[DFT-PBEsol] Ca3Ta2O3S4 (space group P63): cell length a = 9.544 Å, c lattice constant = 5.508 Å, ρ = 5.032 g/cc, average nearest-neighbor distance ⟨dNN⟩ = 2.223 Å
[DFT (r2SCAN)] TiZrHf₂O₈ (space group C2/m): cell length a = 9.512 Å, b-axis length = 6.330 Å, c lattice constant = 4.787 Å, ρ = 7.191 g/cc, average nearest-neighbor distance ⟨dNN⟩ = 2.015 Å, conventional-cell β = 90.03 °
[HSE06+D3] CO₂ (space group Pbcn), 1.5 GPa (remark: doubtful: two programs disagree under rVV10): cell length a = 4.644 Å, volumetric change = -13.34 %
[hybrid DFT (HSE06)] VTaIn₆O₈ (space group Pmm2): cell length a = 5.926 Å, b-axis length = 7.879 Å, c lattice constant = 6.819 Å, ρ = 5.471 g/cc, average nearest-neighbor distance ⟨dNN⟩ = 2.008 Å, shortest Ta nearest-neighbour distance = 1.841 Å
[DFT (r2SCAN)] SnZrCa₂S₆ (space group P2₁/c): cell length a = 6.585 Å, b-axis length = 7.035 Å, c lattice constant = 11.60 Å, ρ = 3.600 g/cc, average nearest-neighbor distance ⟨dNN⟩ = 2.605 Å, conventional-cell β = 124.1 °
[DFT (r2SCAN)] Ni₃Pt₄W₂ (space group C2/m), uniaxially strained by -1.2% along [100]: cell length a = 8.508 Å, b-axis length = 3.808 Å, c lattice constant = 7.990 Å, ρ = 17.91 g/cc, average nearest-neighbor distance ⟨dNN⟩ = 2.590 Å, shortest Pt nearest-neighbour distance = 2.569 Å
[DFT (r2SCAN)] Pd4CuIn5 (space group P3m1), +2% biaxial strain in the (0001) plane: cell length a = 3.293 Å, c lattice constant = 20.18 Å, ρ = 9.316 g/cc, average nearest-neighbor distance ⟨dNN⟩ = 2.705 Å, shortest In nearest-neighbour distance = 2.678 Å, longest In bond length in the first coordination shell = 2.774 Å
[DFT-PBEsol] BiNaS₂ (space group R3̄m), relaxed from R3̄m: cell length a = 4.013 Å, c lattice constant = 20.16 Å, ρ = 5.244 g/cc, average nearest-neighbor distance ⟨dNN⟩ = 2.841 Å, shortest interatomic distance involving Bi = 2.819 Å
[DFT (r2SCAN)] ScLaCd₆ (space group P4/mmm): cell length a = 5.024 Å, c lattice constant = 7.284 Å, ρ = 7.752 g/cc, average nearest-neighbor distance ⟨dNN⟩ = 3.059 Å, shortest La nearest-neighbour distance = 3.198 Å, longest La bond length in the first coordination shell = 3.642 Å
[DFT (r2SCAN)] Sn (space group R3̄m): cell length a = 3.371 Å, c lattice constant = 24.85 Å, ρ = 7.255 g/cc, average nearest-neighbor distance ⟨dNN⟩ = 3.351 Å; vs experiment: Sn (white tin, I41/amd): density 7.29 g/cm³ (288 K)
[r²SCAN+rVV10] Ge₄Se₃Te (space group Pm), uniaxially strained by -1.6% along [010]: cell length a = 4.657 Å, b-axis length = 3.827 Å, c lattice constant = 11.14 Å, ρ = 5.479 g/cc, average nearest-neighbor distance ⟨dNN⟩ = 2.574 Å, shortest Se nearest-neighbour distance = 2.542 Å
[r²SCAN+D3(BJ)] C6Cl2N2S4 (space group P21/c), at 8 GPa: cell length a = 3.369 Å, b-axis length = 7.341 Å, c lattice constant = 15.04 Å, ρ = 2.713 g/cc, average nearest-neighbor distance ⟨dNN⟩ = 1.482 Å, shortest S nearest-neighbour distance = 1.624 Å; vs experiment: C6Cl2N2S4 (P21/c): a = 3.85, b = 7.958, c = 15.528 Å (293 K, X-ray diffraction, on the paper's own axes)
[hybrid DFT (HSE06)] RbKAg2Te2 (space group P-3m1): cell length a = 4.814 Å, c lattice constant = 10.12 Å, ρ = 4.868 g/cc, average nearest-neighbor distance ⟨dNN⟩ = 3.103 Å
[r²SCAN+D3(BJ)] C₄F₁₂O₅Sb₂ (space group C2/c): cell length a = 12.35 Å, b-axis length = 13.57 Å, c lattice constant = 9.147 Å, ρ = 3.104 g/cc, average nearest-neighbor distance ⟨dNN⟩ = 1.520 Å, conventional-cell β = 123.2 °
[DFT-PBEsol] MnCdS₂ (space group Cm), -1% biaxial strain parallel to (100): cell length a = 6.878 Å, b-axis length = 3.968 Å, c lattice constant = 6.840 Å, ρ = 4.349 g/cc, average nearest-neighbor distance ⟨dNN⟩ = 2.384 Å, shortest Cd nearest-neighbour distance = 2.491 Å
[DFT-PBEsol] Co₁₃Rh₃ (space group Cmm2), +2% biaxial strain parallel to (010): cell length a = 5.161 Å, b-axis length = 7.949 Å, c lattice constant = 8.847 Å, ρ = 9.834 g/cc, average nearest-neighbor distance ⟨dNN⟩ = 2.464 Å, shortest Rh nearest-neighbour distance = 2.479 Å
[DFT-PBEsol] Fe₆Si (space group R3̄m), 7.5 GPa: cell length a = 3.878 Å, c lattice constant = 16.79 Å, ρ = 8.272 g/cc, average nearest-neighbor distance ⟨dNN⟩ = 2.368 Å, shortest Fe nearest-neighbour distance = 2.365 Å, longest Fe bond length in the first coordination shell = 2.426 Å
[DFT (r2SCAN)] Sn₄CdMgO₆ (space group Pm): cell length a = 5.753 Å, b-axis length = 3.974 Å, c lattice constant = 9.408 Å, ρ = 5.462 g/cc, average nearest-neighbor distance ⟨dNN⟩ = 2.094 Å, conventional-cell β = 90.03 °
[DFT (r2SCAN)] Al₃Sc₉O₂ (space group P3̄m1), uniaxially strained by -1.2% along [112̄0]: cell length a = 6.227 Å, c lattice constant = 7.661 Å, ρ = 3.367 g/cc, average nearest-neighbor distance ⟨dNN⟩ = 2.385 Å, shortest O nearest-neighbour distance = 2.172 Å, longest O bond length in the first coordination shell = 2.222 Å
[hybrid DFT (HSE06)] Hg₂Cu₄SiGeS₄Se₄ (space group P1), -2.4% biaxial strain parallel to (010): cell length a = 6.514 Å, b-axis length = 6.839 Å, c lattice constant = 7.779 Å, ρ = 6.001 g/cc, average nearest-neighbor distance ⟨dNN⟩ = 2.286 Å, shortest Hg nearest-neighbour distance = 2.548 Å
[DFT (r2SCAN)] Ca4Bi3SbO14 (space group C2/m): cell length a = 12.97 Å, b-axis length = 7.578 Å, c lattice constant = 7.634 Å, ρ = 6.165 g/cc, average nearest-neighbor distance ⟨dNN⟩ = 2.104 Å, conventional-cell β = 125.5 °
[DFT-PBEsol] Pd3NiAu2 (space group P4/mmm), no spin: cell length a = 2.809 Å, c lattice constant = 11.13 Å, ρ = 14.59 g/cc, average nearest-neighbor distance ⟨dNN⟩ = 2.673 Å
[DFT (r2SCAN)] Nb₃TaN₄ (space group P2₁/m): cell length a = 6.240 Å, b-axis length = 4.354 Å, c lattice constant = 7.086 Å, ρ = 9.889 g/cc, average nearest-neighbor distance ⟨dNN⟩ = 2.137 Å, conventional-cell β = 115.9 °
[hybrid DFT (HSE06)] Al₅InP₂As₄ (space group P3m1): cell length a = 4.011 Å, c lattice constant = 19.70 Å, ρ = 3.698 g/cc, average nearest-neighbor distance ⟨dNN⟩ = 2.431 Å, shortest As nearest-neighbour distance = 2.438 Å, longest As bond length in the first coordination shell = 2.626 Å
[r²SCAN+D3(BJ)] C₂₀H₈Cl₄N₂ (space group P2₁/c), 2 GPa: cell length a = 3.649 Å, b-axis length = 11.82 Å, c lattice constant = 16.59 Å, ρ = 1.956 g/cc, average nearest-neighbor distance ⟨dNN⟩ = 1.271 Å, shortest Cl nearest-neighbour distance = 1.712 Å
[DFT (r2SCAN)] AlGaSe₂ (space group I4/mcm): cell length a = 7.846 Å, c lattice constant = 6.187 Å, ρ = 4.441 g/cc, average nearest-neighbor distance ⟨dNN⟩ = 2.575 Å
[r²SCAN+D3(BJ)] gray As, 1 GPa: cell length a = 3.752 Å, c lattice constant = 10.36 Å, ρ = 5.912 g/cc, average nearest-neighbor distance ⟨dNN⟩ = 2.510 Å, shortest As nearest-neighbour distance = 2.510 Å, longest As bond length in the first coordination shell = 2.510 Å; vs experiment: As (α (metallic, rhombohedral), R-3m) at ambient pressure: a = 3.76, c = 10.548 Å (299 K); As (α, R-3m) at ambient pressure: density 5.727 g/cm³ (293 K)
[DFT (r2SCAN)] Pt₂SnTiS₈ (space group C2/m): cell length a = 11.85 Å, b-axis length = 7.137 Å, c lattice constant = 7.171 Å, ρ = 5.342 g/cc, average nearest-neighbor distance ⟨dNN⟩ = 2.417 Å, conventional-cell β = 123.5 °
[DFT-PBEsol] IrCo5Ag2 (space group Amm2), -0.5% uniaxial strain along [001]: cell length a = 4.196 Å, b-axis length = 5.450 Å, c lattice constant = 8.835 Å, ρ = 11.55 g/cc, average nearest-neighbor distance ⟨dNN⟩ = 2.462 Å, shortest Co nearest-neighbour distance = 2.376 Å
[DFT (r2SCAN)] Sn₃Pb₃S₄Se₂ (space group P3m1), uniaxially strained by -2% along [112̄0] (remark: doubtful: the cells may differ in a second way, such as a distortion that only some of them made, so their differences needn't come from the stated change): cell length a = 4.264 Å, c lattice constant = 20.84 Å, ρ = 6.546 g/cc, average nearest-neighbor distance ⟨dNN⟩ = 2.829 Å, shortest Pb nearest-neighbour distance = 2.856 Å, longest Pb bond length in the first coordination shell = 3.134 Å
[hybrid DFT (HSE06)] SrHOCl (space group P63mc), +1.5% biaxial strain in the (11-20) plane: cell length a = 4.197 Å, c lattice constant = 10.18 Å, ρ = 3.035 g/cc, average nearest-neighbor distance ⟨dNN⟩ = 1.825 Å, shortest H nearest-neighbour distance = 0.966 Å, longest H bond length in the first coordination shell = 0.966 Å
[hybrid DFT (HSE06)] ZrBaO₃ (space group I4/mcm): cell length a = 5.928 Å, c lattice constant = 8.389 Å, ρ = 6.231 g/cc, average nearest-neighbor distance ⟨dNN⟩ = 2.260 Å, shortest Zr nearest-neighbour distance = 2.097 Å, longest Zr bond length in the first coordination shell = 2.097 Å; vs experiment: ZrBaO3 (Pm-3m): density 6.26 g/cm³ (pycnometry)